- Pd₂ZrO₆ [No. 162], (112̄0) facet, 10.2 Å film: HISS calculated energy band gap 2.60 eV
- full-Heusler GaCo₂Fe, Ta_{Ga}, 1 in 8: GGA-PBEsol ΔE_sub 0.73 eV
- TiYSi₂O₇ [No. 5], V_{Si}⁰, 33-atom cell: HSE06 hybrid DFT mean outward relaxation of the nearest neighbours around the defect 0.314 Å, displacement d_max of the most displaced host atom 0.753 Å
- SrBaGeO₄ [No. 11], Oᵢ⁰, 28-atom cell, from the pure elements: GGA-PBEsol formation energy 0.68 eV
- AuZr₄As [No. 124], (101) facet, 6.3 Å film: r2SCAN+SOC average DOS within approximately ±0.2 eV of the Fermi level 1.075 states/eV per atom
- Al₈AuPd₇ [No. 8]: BEEF-vdW calculated energy band gap 0.00 eV
- Nb2Mn3Pt [R-3m]: DFT-LDA average DOS within approximately ±0.4 eV of the Fermi level 1.171 states/eV per atom
- SrTcO3 [C2/m]: r2SCAN+D3(BJ)-ATM volume 14.9 Å³/atom
- Co₃Ta [No. 139], Mo_{Ta}, 20% Mo: r2SCAN meta-GGA average DOS within approximately ±0.4 eV of the Fermi level 0.869 states/eV per atom, spin polarization P close to the Fermi level -59.44 %, net spin magnetization integrated over the cell 14.39 Bohr magnetons, largest single-site spin moment (m_max) 1.329 Bohr magnetons
- InBaP, slab model of the (100) surface, about 8 Å thick (on the ordered crystal's own axes), with Sr for the outermost Ba: WC (remark: doubtful) average DOS within approximately ±0.2 eV of the Fermi level 0.312 states/eV per atom
- diamond-cubic germanium: GGA-PBEsol Poisson's ratio (Hill) 0.219, polycrystalline P-wave velocity 5.004 km s⁻¹, polycrystalline shear wave velocity 3.002 km s⁻¹, elastic Debye temperature θD 347.7 K [lab value: Poisson's ratio = 0.278 (cubic), longitudinal speed of sound = 5400 m/s, transverse speed of sound = 3.207 km/s (cubic, 0 K), Debye temperature = 374 K (compiled low-temperature limit)]
- pyrite-type lead dioxide [No. 205], (110) facet, 5.7 Å film: HSE12s electron affinity (EA) 6.55 eV
- Al₃Ru₂ [No. 139], As_{Al} (next to 9 Al and 5 Ru), 1 in 27: vdW-DF-cx average DOS within approximately ±0.4 eV of the Fermi level 0.315 states/eV per atom
- Cr3Ir [Pm-3n], Nb substituting for Cr, 1 in 24: MACE-MPA-0 (machine-learned potential) ΔE_sub -0.19 eV
- RhCs₄O₄ [No. 12], (010) facet, 6.6 Å film: HISS magnetic moment per atom 0.33 μ_B/atom
- MoZr₂Mg [No. 123], Hᵢ⁰, 32-atom cell, from the pure elements: HSE06 hybrid DFT (remark: doubtful: it includes the strain energy of another functional's geometry) formation energy -0.58 eV
- chalcopyrite copper gallium sulfide, Sc_{Cu}, 1 in 10: r2SCAN+rVV10 largest single-site spin moment (m_max) 0.660 Bohr magnetons
- ZrHfGe₂As₂ [No. 99], Zr_{Hf}⁰, 24-atom cell, from the pure elements: SevenNet-0 (machine-learned potential) formation energy -0.24 eV
- Au₃YCa₂ [No. 65], (010) facet, 7.6 Å film: v2-sregTM work function 3.00 eV
- Sn₂TaZrSe₈ [No. 10]: HSE12 calculated energy band gap 0.00 eV
- PdFeP [No. 129]: HSE06 hybrid DFT calculated energy band gap 0.00 eV
- Li₁₆AuCu₃ [No. 87]: MACE-MPA-0 (machine-learned potential) formation energy from the elements -0.08 eV/atom
- W2Mo2Ir3Pt [Pmm2]: r2SCAN meta-GGA cell parameter a 4.449 Å, unit-cell parameter b 5.513 Å, unit-cell edge length c 4.854 Å
- Tl₂LaP₂S₇ [No. 12], V_{P}⁰ (next to 4 S), 24-atom cell, from the pure elements: r2SCAN meta-GGA formation energy 3.62 eV
- TiNb4Mo5 [P4/mmm]: PET-OMAD-S (machine-learned potential) lowest ω_opt(Γ) (< 0 if imaginary) 40.55 cm⁻¹
- Y4ScS4 [I4/m], (100) surface, 8.4 Å film: r2SCAN meta-GGA mean NN distance 2.608 Å, separation of the film's two opposite outermost atomic planes 8.002 Å, minimum interatomic distance 2.445 Å
- CrSnAgSe₃ [No. 63], (110) facet, 10.8 Å film: vdW-DF2 work function 5.24 eV
- Sr3CaAl8 [P3m1], neutral Al vacancy (site 1 of 4), 36-atom cell, from the pure elements: GGA-PBEsol formation energy 1.41 eV
- Al₉CuAgTi [No. 99], Ga_{Al} (next to 8 Al, 2 Cu and 2 Ti), 1 in 36: AM05 average DOS within approximately ±0.4 eV of the Fermi level 0.404 states/eV per atom
- NbTiO₄ [No. 51], V_{Nb}⁰, 24-atom cell, from the pure elements: HSE06 hybrid DFT (remark: doubtful: it includes the strain energy of another functional's geometry) formation energy 4.81 eV
- BiInMg [No. 62], (001) facet, 12.8 Å film: PET-OMat-S (machine-learned potential) surface energy γ 0.49 J m⁻²
- Ti2Pd5 [C2/c], (001) surface, 7.1 Å film: HSE06 hybrid DFT (remark: doubtful: it includes the strain energy of another functional's geometry) surface energy γ 1.73 J m⁻²